{"formula": "marcasite-type OsN2", "xc": "HSE06", "enthalpy of formation [eV/atom]": 0.56}
{"formula": "LaPt4", "sg": "I4/mmm", "xc": "optPBE-vdW", "enthalpy of formation [eV/atom]": -0.58}
{"formula": "orthorhombic HfZrAl", "sg": "Amm2", "case": "1 + 1 superlattice", "xc": "r2SCAN+SOC", "remark": "doubtful: it includes the strain energy of another functional's geometry", "enthalpy of formation [eV/atom]": -0.29}
{"formula": "Hg3ZnSeSTe2", "sg": "P3m1", "case": "3 + 3 superlattice", "xc": "r²SCAN", "enthalpy of formation [eV/atom]": -0.28}
{"formula": "tetragonal Zr3Au2In", "sg": "P4/mmm", "xc": "r²SCAN", "enthalpy of formation [eV/atom]": -0.51}
{"formula": "rhombohedral NaLiTa2O6", "sg": "R3", "case": "1 + 1 superlattice", "xc": "SevenNet-l3i5 (machine-learned potential)", "enthalpy of formation [eV/atom]": -2.66}
{"formula": "tetragonal Hf4Ni", "sg": "I4/mmm", "xc": "PBEsol", "enthalpy of formation [eV/atom]": -0.17}
{"formula": "Nb2Ta2Co6AgIr", "sg": "R3m", "case": "2 + 2 superlattice", "xc": "PBEsol", "enthalpy of formation [eV/atom]": -0.09}
{"formula": "tetragonal Sr2Mg2BiSb", "sg": "P4/nmm", "case": "2 + 2 superlattice", "xc": "r²SCAN", "enthalpy of formation [eV/atom]": -0.80}
{"formula": "rutile SnO2", "xc": "HSE06", "remark": "doubtful: it includes the strain energy of another functional's geometry", "enthalpy of formation [eV/atom]": -1.68, "lab value": "formation enthalpy -138.8 kcal/mol (rutile)"}
{"formula": "MnP-type IrSi", "sg": "Pnma", "xc": "MACE-MPA-0 (machine-learned potential)", "enthalpy of formation [eV/atom]": -0.71, "lab value": "formation enthalpy -128.8 kJ/mol (powder, high-temperature direct synthesis calorimetry)"}
{"formula": "tetragonal Pd2AlGa", "sg": "P4/mmm", "case": "1 + 1 superlattice", "xc": "LDA", "enthalpy of formation [eV/atom]": -0.75}
{"formula": "hexagonal HfNbCSe", "sg": "P-6m2", "xc": "PBEsol", "enthalpy of formation [eV/atom]": -1.01}
{"formula": "monoclinic InBiV2O8", "sg": "P2/c", "case": "2 + 2 superlattice", "xc": "vdW-DF-cx", "remark": "doubtful: it includes the strain energy of another functional's geometry", "enthalpy of formation [eV/atom]": -2.18}
{"formula": "cubic AuSn2", "sg": "Fm-3m", "xc": "PBEsol", "enthalpy of formation [eV/atom]": -0.15, "lab value": "AuSn2 (ε, Pbca): formation enthalpy -42.43 kJ/mol (273 K)"}
{"formula": "tetragonal VCrPt2", "sg": "P4/mmm", "case": "4 + 4 superlattice", "xc": "MACE-MPA-0 (machine-learned potential)", "enthalpy of formation [eV/atom]": -0.36}
{"formula": "orthorhombic VB", "sg": "Pnma", "xc": "PBEsol", "enthalpy of formation [eV/atom]": -0.90, "lab value": "VB (Cmcm): formation enthalpy -138.49 kJ/mol (298 K)"}
{"formula": "PdAuSn8", "sg": "P2/c", "case": "2 + 2 superlattice", "xc": "PET-MAD-S 1.6 (machine-learned potential)", "enthalpy of formation [eV/atom]": -0.06}
{"formula": "hexagonal ScAlTe2", "sg": "P-6m2", "case": "2 + 2 superlattice", "xc": "LDA", "remark": "doubtful: it includes the strain energy of another functional's geometry", "enthalpy of formation [eV/atom]": -0.70}
{"formula": "orthorhombic Cr2FeGa", "sg": "Immm", "xc": "SOGGA", "remark": "doubtful: it includes the strain energy of another functional's geometry", "enthalpy of formation [eV/atom]": -0.07}
{"formula": "tetragonal W2RuAg", "sg": "P4/mmm", "xc": "HSE06", "remark": "doubtful: it includes the strain energy of another functional's geometry", "enthalpy of formation [eV/atom]": 0.52}
{"formula": "orthorhombic MgPt2Si2", "sg": "Cmcm", "xc": "HSE06", "remark": "doubtful: it includes the strain energy of another functional's geometry", "enthalpy of formation [eV/atom]": -0.80}
{"formula": "orthorhombic NbRuIrCu", "sg": "Pmmm", "xc": "PBEsol", "enthalpy of formation [eV/atom]": -0.23}
{"formula": "cubic perovskite SrNbO3", "sg": "Pm-3m", "xc": "vdW-DF-cx", "remark": "doubtful: it includes the strain energy of another functional's geometry", "enthalpy of formation [eV/atom]": -3.16}